First-principles data

Crystal	Space group	Theory	Result	experiment
SrMgAsH	P3m1	DFT-r2SCAN	static relative permittivity 15.3	-
NaGaCr₂O₈	C2/m	DFT-HSE06	calculated minimum direct band gap 3.69 eV	-
HfCu₂Si₂	I4/mmm	DFT-r2SCAN	mass density 8.57 g/cc; N(E_F) 0.17 per eV per atom	-
iron tetraphosphide	P2₁/c	DFT-PBE	mean atomic volume 14.3 A^3/atom	FeP4 (C2221): volume 14.13 Å³/atom (diffraction)